formula, symmetry, case, theory, remark, result, experimental value
Cu2SnS3, Cc, -, DFT-PBE, -, lattice parameter along the a axis 6.710 angstrom; b-axis length 11.62 angstrom; c lattice constant 6.740 angstrom; crystallographic density Dx 4.591 g/cm3; mean NN distance 2.336 angstrom; lattice angle β of the conventional cell 109.7 °, "a = 6.653, b = 11.537, c = 6.665 Å (single crystal, single-crystal X-ray diffraction, on the paper's own axes), density = 4.708 g/cm³ (monoclinic, single crystal, X-ray density)"
Al₂GaP₃(010) slab, #44, thickness t = 5.8 Å, HSE06@PBE, -, calculated VBM–CBM gap 1.19 eV, -
InYSSe₂, #160, "isolated sheet, thickness of 2 layers", HSE06@PBE, doubtful, electron affinity χ 5.89 eV, -
AlGaO₃, #155, "Zn on the Al site (ZnAl), 25% Zn doping", DFT (LDA), -, total spin moment per cell 1 Bohr magnetons; largest atomic spin magnetic moment 0.112 Bohr magnetons, -
W3GeSi5, Cm, "(010) surface, 4.6 Å film", DFT-PBE, -, DOS near EF (about ±0.2 eV) 0.447 states/eV per atom, -
AlTa(101̄0) slab, #166, thickness t = 5.9 Å, DFT-PBE, -, workfunction 4.11 eV, -
In₂BAs₃(112̄0) slab, #156, thickness t = 8.0 Å, DFT-PBE, -, electron affinity χ 4.13 eV, -
zirconium diselenide (ZrSe₂), #164, "Lu on the Zr site (LuZr), biaxial ε∥ = +0.75% on (0001), 25% Lu", PBE+D3(BJ), -, calculated energy separation between the highest filled and lowest empty states 0.000 eV, -
AlSc₂YN₄, #47, -, DFT (LDA), -, mean separation ⟨d⟩ between aluminum and its 6 closest neighbors 2.148 angstrom, -
In2PAs, P3m1, -, DFT (LDA), -, V/N 26.2 Å³ per atom, -
Ni₂SrAs₂(101) slab, #139, thickness t = 3.8 Å, DFT-PBEsol, -, ionization energy 4.75 eV, -
Ti₂TaSe₆, -, "P on the Se site (PSe) (next to 3 Ti) in a sheet, 5.56% P doping", DFT-PBEsol, -, DOS near EF (about ±0.4 eV) 0.383 states/eV per atom, -